DFT results

| formula | symmetry | system | functional | remark | volume [Å³ per atom] | measured |
|---|---|---|---|---|---|---|
| BiFeO₃ | R3c | biaxial ε_∥ = -1%, (0001) plane | DFT-PBEsol | not the ground state | 11.4 | unstrained BiFeO3 (R3c): volume = 12.36 Å³/atom (296 K, diffraction) |
| cubic O₃SrTi | Pm-3m | +2.4% uniaxial deformation along [111] | DFT (LDA) | - | 11.7 | unstrained O3SrTi (Pm-3m): volume = 11.85 Å³/atom (diffraction) |
| ordered Si₀.₅Ge₀.₅ | I-4m2 | +2% uniaxial deformation along [110] | DFT-PBEsol | - | 21.5 | - |
| Ba2HgGeO5 | Pmm2 | - | DFT-r2SCAN | - | 17.3 | - |
| CuZr | Cmcm | +3% uniaxial strain along [001] | MEAM (force field) | doubtful: it relaxed to a cell whose proportions differ from the given one's by over 8% | 17.7 | - |
| Cu₂Mn | Pnma | +3% uniaxial deformation along [100] | SevenNet-0 (machine-learned potential) | doubtful: it relaxed to a cell whose proportions differ from the given one's by over 8% | 12.8 | - |
| FeSb | Cmcm | -1.6% biaxial strain in the (001) plane | DFT-PBEsol | - | 16.5 | - |
| CaGaGeH | P3m1 | +1% biaxial strain in the (0001) plane | PET-OMAD-S (machine-learned potential) | - | 17.1 | unstrained CaGaGeH (P3m1): volume = 17.90 Å³/atom (diffraction) |
| CdHgZn6S8 | P3m1 | - | DFT-PBEsol | - | 20.6 | - |
| Ge₂MoNbSi₆W₂ | Pm | biaxial ε_∥ = +2%, (001) plane | DFT-PBEsol | - | 14.4 | - |
| Se | P3₁21 | +1.5% uniaxial deformation along [0001] | MACE-MPA-0+D3(BJ) (machine-learned potential) | doubtful: it relaxed to a cell whose proportions differ from the given one's by over 8% | 28.7 | unstrained Se (P3121): volume = 27.26 Å³/atom (diffraction) |
| HfN | P63/mmc | -2% biaxial strain in the (0001) plane | PET-MAD-S 1.6 (machine-learned potential) | - | 11.1 | unstrained HfN (Fm-3m): volume = 11.53 Å³/atom (diffraction) |
| ordered Mg₀.₂Zn₀.₈S | R3m | biaxial ε_∥ = +3%, (0001) plane | PET-OMat-S (machine-learned potential) | - | 21.6 | - |
| ordered GaAs₀.₂Sb₀.₈ | P4/mmm | - | DFT (LDA) | - | 21.0 | - |
| Ba₃O₅Ti | I4/mcm | biaxial ε_∥ = -0.5%, (110) plane | DFT-PBE | - | 18.2 | - |
| ordered Zr₀.₅Ti₀.₅C | P2/m | - | optB86b-vdW | - | 12.0 | - |
| Ta3Nb5N8 | P3m1 | +1% uniaxial strain along [0001] | PET-OMAD-S (machine-learned potential) | - | 10.7 | - |
| ordered Sn₀.₂Si₀.₈C | P3m1 | biaxial ε_∥ = +1.6%, (0001) plane | PET-OMAD-S (machine-learned potential) | - | 11.7 | - |
| ordered Ge₀.₉Si₀.₁ | I-4m2 | - | DFT-PBEsol | - | 22.5 | - |
| NiSi | Pmmn | - | r²SCAN+rVV10 | - | 11.2 | NiSi (Pnma): volume = 12.15 Å³/atom (diffraction) |
| ordered LiBaP₀.₅As₀.₅ | Pmm2 | - | PET-MAD-S 1.6 (machine-learned potential) | - | 26.3 | - |
| CGeMoSn | Pmm2 | - | PET-OMAD-S (machine-learned potential) | - | 18.7 | - |
| ordered In₀.₁₂₅Ga₀.₆₂₅Al₀.₂₅N | I-4m2 | biaxial ε_∥ = +1%, (001) plane | GFN1-xTB (tight binding) | - | 13.4 | - |
| B1 FK | - | under an applied pressure of 10 GPa | DFT-PBEsol | - | 15.5 | FK (Fm-3m) at ambient pressure: volume = 19.11 Å³/atom (diffraction) |